Ga2 Mg1 Sr1 Zn1 [I-4m2, No. 119] by HSE06 → frequency of the lowest Γ-point optical mode (negative values denote imaginary frequencies) 92.29 1/cm
Ga2 Li1 Ru1 [Fm-3m, No. 225] by RPA@r²SCAN → formation energy -0.34 eV/atom
Ir1 Ti3 [Immm, No. 71] by vdW-DF2 → mean atomic volume 16.6 Å^3/atom [experimental value: Ir1 Ti3 (Pm-3n): volume = 15.64 Å³/atom (diffraction)]
Bi2 Pb3 Se6 [R-3m, No. 166] by rVV10 → compression modulus 43 GPa
Cu2 Ga2 Mg1 Y1 [P-3m1, No. 164] by vdW-DF3-opt2 → DOS within ~0.2 eV of EF 0.503 states/eV per atom
Ag2 In4 Y1 [P4/mmm, No. 123] by HISS → mean atomic volume 23.3 Å^3/atom
ordered Hg0.4Cd0.6S0.8Se0.2 [R3m, No. 160], (0001) biaxial strain, ε = +3% by r2SCAN → lattice strain Δd/d0 of the (0001) planes -2.835 %
I2 Nb1 Se2 [C2/m, No. 12] by PET-OMAD-S+D3(BJ) (machine-learned potential) (remark: doubtful: it relaxed to a cell whose proportions differ from the given one's by over 8%) → mean atomic volume 26.3 Å^3/atom